Calculated properties

Crystal & Space group & Case & Method & Remark & Result & expt. \\
\hline
Bi3NbO7 & P21 & - & DFT-HSE06 & without LO-TO splitting & highest zone-center phonon frequency 858 cm-1 & - \\
B1 PbSe & - & - & DFT-r2SCAN & - & volume 29.5 Å³/atom & volume 28.67 Å³/atom (298 K, diffraction) \\
calcium aluminum arsenide (Ca₃Al₂As₄) & C2/c, #15 & - & DFT-HSE06 & - & computed band gap 1.73 eV & - \\
Ta2Ru4ZnSn & P4/mmm & (113) surface & DFT-r2SCAN & - & surface energy 2.67 J/m2 & - \\
intermetallic Cu₉Au₅ & R3̄m, #166 & - & r2SCAN, from the Fermi surface & - & mean plasma frequency 6.79 eV & - \\
zirconium cadmium oxide (Zr₃CdO) & Pm3̄m, #221 & - & DFT-r2SCAN & - & formation energy -1.17 eV/atom & - \\
hafnium nitride (HfN) & P6₃/mmc, #194 & - & DFT-r2SCAN & - & root-mean-square Fermi velocity 5.38 10⁵ m/s; plasma frequency along a 2.09 eV; plasma frequency along b 2.09 eV; plasma frequency along c 3.28 eV & - \\
La₂Bi₁₂O₁₄(TeO₃)₄TeSe₂ & Fmm2, #42 & gap: own, wavelength: 248, period: 100, width: 30, height: 150 & Meep, on r2SCAN+rVV10 & - & wire-grid extinction ratio at 248 nm 37.5 dB; wire-grid transmittance at 248 nm 43 % & - \\
titanium manganese gallium germanide (Ti₃Mn₃GaGe₂) & P6̄2m, #189 & - & DFT-r2SCAN & - & volume 15.2 Å³/atom & - \\
LaMnAsO6 & P312 & - & DFT-r2SCAN & - & largest atomic moment 2.48 μB; magnetisation 0.00 T; lead of parallel spins over the best other order -3 meV per magnetic atom & - \\
magnesium tungsten nitride (Mg₃WN₄) & Pmn2₁, #31 & - & DFT-r2SCAN & - & electronic permittivity by r2SCAN 4.57 & - \\
BaCd(O₂)₂ & I4₁/a, #88 & - & r2SCANh & - & volume 16.4 Å³/atom & - \\
MgBe13Te14 & P3 & (11-20) surface & DFT-r2SCAN & - & surface energy 0.38 J/m2 & - \\
silver mercury gallium sulfide (AgHg₂GaS₄) & I4̄2m, #121 & - & r2SCAN+rVV10 & - & density 6.29 g/cm³; energy above competing phases 24 meV/atom; cohesive energy 2.91 eV/atom & - \\
Y2ScH3O3 & Imm2 & temperature: 300 & DFT-r2SCAN & - & lattice thermal conductivity along c at 300 K by the Boltzmann equation in r2SCAN 12.83 W/(m K) & - \\
Li₃GeSb₃Te₇ & R3, #146 & - & DFT-HSE06 & - & computed band gap 1.10 eV & - \\
β-Bi₂O₃ & - & - & DFT-r2SCAN & - & density 8.90 g/cm³; energy above competing phases 8 meV/atom; cohesive energy 3.89 eV/atom & density 9.14 g/cm³ (β, tetragonal); Bi2O3 (P21/c): cohesive energy 1735.6 kJ/mol, or 3.5977 eV per atom (298 K, standard enthalpy of atomisation) \\
Ni2FeS3 & P-62m & - & DFT-r2SCAN & - & volume 14.4 Å³/atom & - \\
lithium copper manganese telluride (LiCu₂Mn₅Te₈) & P4̄m2, #115 & - & DFT-r2SCAN & - & volume 29.4 Å³/atom & - \\
intermetallic LiAu₂ & R3̄m, #166 & spin-orbit: if heavy & the Boltzmann equation for a metal (on r2SCAN's electron-phonon coupling, with PBEsol's spin-orbit correction) & - & phonon-limited resistivity at 300 K in r2SCAN, with any correction for spin-orbit coupling 5.88 μΩ cm; phonon-limited resistivity at 300 K along the best direction in r2SCAN, with any correction for spin-orbit coupling 4.24 μΩ cm; ratio of the highest to the lowest resistivity by direction in r2SCAN, with any correction for spin-orbit coupling 6.22; mean free path of electrons at 300 K in r2SCAN, with any correction for spin-orbit coupling 17.3 nm; Drude lifetime of the electrons at 300 K 13.8 fs; resistivity at 300 K of a square wire 8 nm wide in r2SCAN, with any correction for spin-orbit coupling 8.9 μΩ cm & - \\
Li₅Cu(PO₄)₂ & P2₁/m, #11 & - & r2SCAN+U & - & net magnetic moment 0.00 μB/atom & - \\
YSb₃Se₆ & P2₁/m, #11 & (102̄) face & DFT-r2SCAN & - & surface energy 0.13 J/m2 & - \\
BaGeF₆ & R3̄m, #166 & - & HSE06 with spin-orbit coupling where it matters, at 300 K & - & density-of-states mass of the electrons in HSE06 0.58 mₑ & - \\
tin telluride (SnTe) & R3m, #160 & temperature: 300, bands: hse06, carriers: holes, doping: 19 & r2SCAN's bands fitted to HSE06's (with spin-orbit coupling) & - & band gap of the bands used, in HSE06 with spin-orbit coupling 0.39 eV & - \\
indium tin sulfide (In₆SnS₈) & Fm3̄m, #225 & - & r2SCAN+rVV10, from the optical spectrum & - & plasma energy of the free electrons 5.05 eV & - \\
scandium nickel arsenide (ScNi₄As₂) & P4₂/mnm, #136 & - & DFT-r2SCAN & - & volume 13.1 Å³/atom & - \\
GeSiTe₂ & R3m, #160 & - & DFT-HSE06 & - & computed band gap 0.42 eV & - \\
palladium beryllium silicide (Pd₄Be₇Si) & P3̄m1, #164 & - & DFT-r2SCAN & - & net magnetic moment 0.00 μB/atom & - \\
Hg9Al2Ge4F24 & P-3 & - & r2SCAN+D4 & - & contrast of the reflectance between polarisations at 633 nm 85 points & - \\
intermetallic Co₅Pt & R3̄m, #166 & - & DFT-r2SCAN & - & density 11.66 g/cm³; energy above competing phases 42 meV/atom; cohesive energy 4.92 eV/atom; states at Fermi level 0.83 per eV per atom & - \\
NiPtO3 & R3c & - & DFT-HSE06 & - & formation energy -0.85 eV/atom & - \\
Ti5ON4 & P63/mmc & - & linear response in r2SCAN & - & electron-phonon coupling λ 0.81 & - \\